First-principles data

formula	symmetry	experiment	method	result
O3 P1 Rb1	Cmcm	O3 P1 Rb1 (P21/c): formation enthalpy -1237 kJ/mol (298.15 K, National Bureau of Standards evaluation of decomposition pressures)	r²SCAN	formation energy -2.26 eV/atom
Cr1 I2	I41/amd	Cr1 I2 (Cmc21): ordered moment 2.95 μB (for Cr, 8 K, time-of-flight neutron powder diffraction)	r2SCAN+rVV10	largest atomic moment 3.69 μB; magnetisation 0.00 T; lead of parallel spins over the best other order -10 meV per magnetic atom